PBE+D3(BJ) predicts that a two-dimensional crystal of ordered Sb2S0.5Se0.5Te2 (No. 6) (1L) (remark: doubtful) has an ionization energy of 5.6 eV.
rVV10 predicts that the lutetium monotelluride (11-20) surface (No. 194) (thickness t = 10.0 Å) has a density of states within about 0.2 eV of the Fermi level of 0.700 states/eV per atom.
HSE06@PBE gives the (110) surface of HfMoN2O2 (C2/m) (3.7 Å film) an ionization energy of 6.6 eV.
AM05 predicts that the TiHfN (010) surface (No. 65) (thickness t = 7.5 Å) has a work function of 3.0 eV.
PBEsol predicts that the La2SSe2 (11-20) surface (No. 187) (thickness t = 7.0 Å) (remark: doubtful: it includes the strain energy of another functional's geometry) has a surface energy of 0.6 J/m².
Measurements on ZrO2 (monoclinic, P21/c) find a mean surface energy of 1.9 J/m² (surface enthalpy, derived from experimental data). PBE predicts that the monoclinic zirconium(IV) oxide (010) surface (No. 14) (thickness t = 10.4 Å) (remark: doubtful: it includes the strain energy of another functional's geometry) has a surface energy of 2.3 J/m².
r2SCAN predicts that AgNi2Pt6Fe3 (No. 12) has a density of states within about 0.4 eV of the Fermi level of 0.617 states/eV per atom, a spin polarisation near the Fermi level of -52.84 %, a largest spin moment on one atom of 3.465 μB and an energy of mixing from FePt2Ni and FePt2Ag in the P4/mmm structure of 12.65 meV/atom.
PBE gives a neutral Be-on-S antisite (next to 3 Be and 1 Zn) in BeZnS2 (P3m1) (under -3% of biaxial strain in the (0001) plane, 36-atom cell) a calculated widest gap near the Fermi level of 0.757 eV and a calculated gap between filled and empty levels of 0.000 eV.
MACE-MPA-0 (machine-learned potential) gives Al substituting for Si in MoGeSi (I4mm) (1 in 9) a substitution energy of 0.0 eV.
PBEsol gives the (11-20) surface of InGaTe2 (R-3m) (4.2 Å film) a surface energy of 0.2 J/m².
PBEsol gives the (11-20) surface of MnNiTe2 (R-3m) (5.7 Å film) a work function of 4.3 eV.
HSE06 predicts that ordered Sn0.5Ge0.5Te (No. 123) has a calculated band gap of 0.0 eV.
PBEsol gives the W2VSi6 (001) surface (No. 71) (thickness t = 19.0 Å) a surface energy of 3.0 J/m².
WC gives the silver gallate (11-20) surface (No. 156) (thickness t = 6.4 Å) (remark: doubtful: the cells may differ in a second way, such as a distortion that only some of them made, so their differences needn't come from the stated change) an electron affinity of 5.5 eV.
PBEsol gives ordered W0.75Mo0.25Ge0.25Si1.75 (No. 6) a density of states within about 0.4 eV of the Fermi level of 0.141 states/eV per atom.
rev-vdW-DF2 gives a two-dimensional crystal of 2H-tungsten(IV) telluride (No. 194) (4L) a calculated smallest direct gap of 1.032 eV.
PBE0@PBE predicts that zirconium(IV) molybdate (No. 164) has a calculated band gap of 5.6 eV.
In experiments on Si2N2O (Cmc21), the formation enthalpy is -888 kJ/mol (powder, 298.15 K, Knudsen-cell mass spectrometry). LDA predicts that sinoite (disilicon dinitride oxide) has a formation energy of -2.0 eV per atom.
PW91 predicts that La3Si2N3O4 (No. 71) has a calculated widest gap near the Fermi level of 1.044 eV and a calculated gap between filled and empty levels of 1.044 eV.
PET-OMat-S (machine-learned potential) predicts that a neutral vacancy on the Ta sublattice (V_{Ta}) in cubic perovskite TaSrO3 (40-atom supercell, referenced to the pure elements) has a formation energy of -0.1 eV.
LDA predicts that a (111) film of Ru (about 13 Å thick, with Pd for the outermost Ru) has a work function of 5.3 eV.
PBE gives the AlBNP (11-20) surface (No. 156) (thickness t = 9.5 Å) a mean distance to the nearest neighbour of 1.722 Å, a distance between the film's outermost nuclei of 8.464 Å and a shortest distance between two atoms of 1.415 Å.
r2SCAN gives ordered LiTa0.5Nb0.5O3 (No. 146) a volume of 11 Å³ per atom.
LDA gives SnSb2Se2Te2 (No. 160) (remark: doubtful: it includes the strain energy of another functional's geometry) a formation energy of -0.2 eV per atom.